Within HSE06@PBE, a (100) slab of BiSbSe3 [Pnma, No. 62] (17.4 Å film) is found to have an electron affinity of 4.08 eV. A (100) film of BaHCl (about 9 Å thick, with Ca for the outermost Ba) was studied in HSE06@PBE, where its electron affinity equals 1.54 eV. Within PBE+D3(BJ), a 2D sheet of Janus PtSSe (4 layers) is found to have a cleavage energy of 0.75 J/m2. A neutral vanadium-on-tantalum antisite defect in VTaN [P4/nmm, No. 129] (24-atom cell) was studied in SCAN, where its density of states within about 0.4 eV of the Fermi level equals 0.493 states/eV per atom. Within GGA-PBEsol, a (11-20) slab of AlNbTiC [P-3m1, No. 164] (7.7 Å film) is found to have a work function of 3.46 eV. PtGe4 [P4/nbm, No. 125] was studied in rev-vdW-DF2, where its volume equals 19.0 Å³/atom. LiGaO2 (lithium gallate) [P4/mmm, No. 123] was studied in PBE+D3, where its volume equals 8.6 Å³/atom. Measurements on LiGaO2 (Pna21) find a volume of 10.75 Å³/atom (diffraction). A 2D sheet of WSSe [R3m, No. 160] (1 layer) was studied in revPBE (remark: doubtful), where its ionization potential equals 4.90 eV.